DFT results

We ran GGA-PBE on the (10-10) surface of wurtzite GaN (P63mc) (5.5 Å film) and found that its ionisation energy is 5.87 eV. Measurements on GaN (P63mc) find an ionisation energy of 7.5 eV (p-type; sum of electron affinity and band gap).

When the Hg<sub>2</sub>STe(11-20) surface (R3m) (4.4 Å film) is calculated with AM05, the ionisation energy is 5.20 eV.

When the fluorite SrF<sub>2</sub>(110) surface (8.0 Å film) is calculated with GGA-PBEsol, the ionisation energy is 6.55 eV. Experimentally, SrF2 (Fm-3m) has an ionisation energy of 10.96 eV (printed as work function, counted from valence band top).

When an isolated sheet of 2H β-GaSe (2 layers) is calculated with HSE06@PBE, the ionisation energy is 5.86 eV. Measurements on GaSe (P-6m2) find an ionisation energy of 5.4 eV (ultraviolet photoemission in ultrahigh vacuum).

We ran PBEsol+D3(BJ) on the InGaAsSb(11-20) surface (R3m) (8.8 Å film) and found that its ionisation energy is 4.80 eV.

When a sheet of AsP is calculated with GGA-PBE, the ionisation energy is 4.50 eV.

We ran PBE0@PBE on the w-BN(10-10) surface (6.6 Å film) and found that its ionisation energy is 6.92 eV.

We ran r²SCAN on the InN(11-20) surface (3.6 Å film) and found that its ionisation energy is 5.57 eV.

When an isolated sheet of NiO<sub>8</sub>ICl (R3) (2 layers) is calculated with r2SCAN+rVV10 (remark: doubtful), the ionisation energy is 8.62 eV.

We ran r2SCAN+rVV10 on the thortveitite-type Cd<sub>2</sub>As<sub>2</sub>O<sub>7</sub>(110) surface (C2/m) (5.5 Å film) and found that its ionisation energy is 7.84 eV.

When the AlAs(110) surface (6.1 Å film) is calculated with HSEsol, the ionisation energy is 5.86 eV. Experiment gives AlAs (F-43m) an ionisation energy of 6 eV.

When a sheet of Hf2Sn2TeS3Se4 is calculated with GGA-PBEsol, the ionisation energy is 5.89 eV.

We ran GGA-PBEsol on the NaCl-type CsCl(110) surface (12.5 Å film) and found that its ionisation energy is 5.46 eV. Experiment gives CsCl (Pm-3m) an ionisation energy of 7.71 eV (photoelectric threshold).

We ran DFT-LDA on the La<sub>2</sub>SO<sub>6</sub>(001) surface (C2/c) (16.1 Å film) and found that its ionisation energy is 5.13 eV.

When the CdHgSSe(11-20) surface (P3m1) (6.5 Å film) is calculated with GGA-PBEsol, the ionisation energy is 5.84 eV.

We ran SCAN on an isolated sheet of ScSbSe<sub>2</sub>Te (R3m) (1 layer) (remark: doubtful) and found that its ionisation energy is 6.28 eV.

We ran HSE on an isolated sheet of W<sub>3</sub>S<sub>5</sub>Se (remark: doubtful) and found that its ionisation energy is 5.81 eV.

We ran DFT-LDA on an isolated sheet of As<sub>2</sub>Se<sub>3</sub> (P2<sub>1</sub>/c) (2 layers) and found that its ionisation energy is 5.32 eV.

When the GaAl<sub>2</sub>P<sub>3</sub>(11-20) surface (P3m1) (3.9 Å film) is calculated with WC, the ionisation energy is 5.91 eV.

We ran WC on the (010) surface of Ge2BiSbTe5 (Cm) (12.1 Å film) and found that its ionisation energy is 4.54 eV.

We ran PBE+D3(BJ) on a sheet of BiSb3Se2Te4 (Cm) (2 layers) and found that its ionisation energy is 4.77 eV.

We ran DFT-LDA on an isolated sheet of alpha-ZrNBr (2 layers) and found that its ionisation energy is 6.32 eV.

When the NaSi<sub>2</sub>(001) surface (P4<sub>1</sub>32) (6.4 Å film) is calculated with GGA-PBE, the ionisation energy is 4.12 eV.

We ran r2SCAN+D3(BJ) on an isolated sheet of AuBr (P4<sub>2</sub>/ncm) (1 layer) and found that its ionisation energy is 5.55 eV.

We ran PBE+D3 on an isolated sheet of AgGaBr<sub>4</sub> (C2/m) (2 layers) and found that its ionisation energy is 6.01 eV.

When the NaBiSSe(11-20) surface (R3m) (6.2 Å film) is calculated with revPBE, the ionisation energy is 4.58 eV.

We ran r2SCAN+D3(BJ) on an isolated sheet of Sb<sub>2</sub>SeTe<sub>2</sub> (R3m) (2 layers) (remark: doubtful) and found that its ionisation energy is 4.48 eV.

When the (11-20) surface of CuPt-ordered Ga2AsSb (R3m) (10.4 Å film) is calculated with GGA-PBEsol, the ionisation energy is 4.68 eV.

When the Sc<sub>2</sub>GaN<sub>3</sub>(10-10) surface (P-3m1) (8.2 Å film) is calculated with GGA-PBE, the ionisation energy is 4.25 eV.

We ran DFT-LDA on an isolated sheet of GeSb<sub>2</sub>Te<sub>4</sub> (R3m) (1 layer) (remark: doubtful) and found that its ionisation energy is 5.33 eV.

We ran GGA-PBEsol on the (11-20) surface of Cd3SSeTe (P3m1) (6.5 Å film) and found that its ionisation energy is 5.55 eV.

We ran HSE06@PBE on a sheet of AsN (Cmc21) (2 layers) and found that its ionisation energy is 5.47 eV.